Computed values

PET-OMAD-S (machine-learned potential) run on ordered GaP0.25As0.5Sb0.25 (R3m, rhombohedral), +2% equibiaxial strain in (0001) finished: strain energy = 7.410 meV atom⁻¹, average in-plane normal stress (+ tensile, − compressive) = 2.461 GPa
MACE-MPA-0 (machine-learned potential) run on cristobalite-like boron phosphate, under uniaxial strain of -0.5% in the [100] direction finished: strain energy = 0.102 meV atom⁻¹, uniaxial normal stress (compression negative) = -0.597 GPa
DFT (PBEsol) run on KAuS (Cmcm, orthorhombic), under uniaxial strain of -0.8% in the [001] direction finished: largest K–ligand distance in the first coordination shell = 3.835 Å
DFT (r2SCAN) run on LaLuAl2O6 (R32), +1.2% biaxial strain in the (0001) plane finished: CBM effective mass = 1.59 m_e
optB88-vdW run on B2NP (P-6m2, hexagonal) finished: volume per atom = 13 Å³ per atom
DFT (PBE) run on TiVGe4 (F222, orthorhombic), under uniaxial strain of -1.6% in the [100] direction finished: computed energy band gap = 0.0 eV
DFT-LDA run on Cs2Al2SO3 (R-3m, rhombohedral) finished: volume per atom = 20 Å³ per atom
PBE+D3(BJ) run on KSe3Cl (R3m) finished: volume per atom = 31 Å³ per atom
revTPSS run on ordered LiCaSb0.5As0.5 (Pmm2, orthorhombic) finished: electronic density of states near the Fermi level (within about 0.2 eV) = 0.221 states/eV per atom
PET-MAD-S 1.6 (machine-learned potential) run on ordered Na0.5Li0.5Te0.25Se0.75 (P3m1, trigonal), at 1.5 GPa finished: volume per atom = 22 Å³ per atom
GW (G0W0@PBEsol) run on cubic perovskite lead metastannate finished: computed energy band gap = 2.8 eV [experimental value: PbSnO3 (Fd-3m): band gap 2.8 eV (powder, UV-vis diffuse reflectance)]
PET-OMAD-S (machine-learned potential) run on Pb5STe4 (I4/mmm), +3% uniaxial strain along [100] finished: volume per atom = 32 Å³ per atom
PET-OMat-S (machine-learned potential) run on B8 aluminum arsenide finished: softest optical mode frequency at q = 0 (negative if unstable) = 140.1 1/cm
SevenNet-0+D3(BJ) (machine-learned potential) run on Bi3SbTe6 (R3m, rhombohedral) finished: formation energy from the elements = -0.2 eV/atom
DFT (r2SCAN) run on Sn4ZnSe5 (I4/mmm, tetragonal) finished: formation energy from the elements = -0.4 eV/atom
DFT (PBE) run on indium(III) oxide (Pbca, orthorhombic), (001)-plane biaxial strain: +3%, cell clamped out of plane finished: direction-averaged hole mass m_h (harmonic mean) = 2.469 m_e, average in-plane normal stress (+ tensile, − compressive) = 8.456 GPa
DFT (PBE) run on ordered Ba0.5Sr0.5Zr0.5Ti0.5O3 (Pmmm, orthorhombic), at 4 GPa finished: a = 4.086 Å, b-axis lattice constant = 5.731 Å, lattice parameter c = 5.737 Å, density = 5.685 g/cm^3, ⟨d_NN⟩ = 2.168 Å, minimum distance from Ti to its nearest neighbors = 1.964 Å
MS2 run on AlGaP2 (P3m1) finished: CBM effective mass = 0.29 m_e
DFT (PBE) run on B2 nickel monoaluminide (Pm-3m, cubic) finished: electronic density of states near the Fermi level (within about 0.2 eV) = 0.415 states/eV per atom, mean Fermi velocity ⟨v_F⟩ = 7.325 10⁵ m/s
GW (G0W0@PBE) run on ordered CdS0.5Se0.5 (P-4m2, tetragonal), under uniaxial strain of +2% in the [100] direction finished: computed energy band gap = 1.2 eV
r2SCAN+rVV10 run on MgGeO2I2 (Pmm2) finished: electronic density of states near the Fermi level (within about 0.2 eV) = 0.344 states/eV per atom
PET-OMat-S (machine-learned potential) run on PtInPb (Imma, orthorhombic) finished: arithmetic mean of the Voigt and Reuss shear moduli = 24.78 GPa, E_VRH = 66.83 GPa, ν_H = 0.348, polycrystalline longitudinal sound velocity = 2.943 km/s, polycrystalline shear wave velocity = 1.419 km/s, Debye temperature from elastic constants = 166.4 K
DFT (PBEsol) run on PbSnS2 (R-3m, rhombohedral) finished: a = 4.113 Å, lattice parameter c = 20.17 Å, density = 6.576 g/cm^3, ⟨d_NN⟩ = 2.892 Å [experimental value: PbSnS2 (teallite, Pnma): density 6.36 g/cm³]
SevenNet-l3i5 (machine-learned potential) run on TiSiC2 (P6_3mc, hexagonal) (remark: without LO-TO splitting) finished: highest optical phonon frequency at Γ = 790 1/cm
DFT (PBE) run on Fe11Ni (P-6m2, hexagonal) (remark: doubtful) finished: maximum spin magnetic moment on a single atom = 1.530 μ_B
SevenNet-0 (machine-learned potential) run on LiLaTiNbO6 (F-43m, cubic) finished: volume per atom = 13 Å³ per atom
DFT (PBE) run on RbCuAlN2 (P-4m2, tetragonal), +1% equibiaxial strain in (001) finished: electronic density of states near the Fermi level (within about 0.2 eV) = 0.534 states/eV per atom, spin polarisation near the Fermi level = 24.54 %, maximum spin magnetic moment on a single atom = 0.244 μ_B, strain energy = 1.088 meV atom⁻¹
DFT (PBEsol) run on ordered GaP0.75As0.25 (Pm, monoclinic) finished: arithmetic mean of the Voigt and Reuss shear moduli = 49.95 GPa, E_VRH = 124.3 GPa, ν_H = 0.244, Vickers hardness predicted by an empirical model = 7.543 GPa, polycrystalline longitudinal sound velocity = 5.737 km/s
DFT (PBE) run on Fe2GaSb (P2_1, monoclinic), (001)-plane biaxial strain: -2.4%, cell clamped out of plane finished: computed energy band gap = 0.0 eV
DFT (r2SCAN) run on hexagonal diamond tin finished: softest optical mode frequency at q = 0 (negative if unstable) = 30.82 1/cm
MACE-MPA-0 (machine-learned potential) run on ordered Hf0.2Zr0.4Ti0.4N (R3m, rhombohedral), -1.5% equibiaxial strain in (0001) finished: strain energy = 7.115 meV atom⁻¹, average in-plane normal stress (+ tensile, − compressive) = -6.939 GPa
WC run on Ni7Si4 (P-6m2), +1% biaxial strain in the (0001) plane, other dimensions held finished: electronic density of states near the Fermi level (within about 0.4 eV) = 0.494 states/eV per atom